Calculations on monoclinic lead sulfide (P21/m) (at 3 GPa) with HSE06 yield a volume of 27.4 Å³/atom. In the lab, PbS (Fm-3m) at ambient pressure shows a volume of 26.06 Å³/atom (250 K, diffraction).
Calculations on orthorhombic GeSn3Te3Se (Amm2) with HSE06 yield a volume of 30.4 Å³/atom.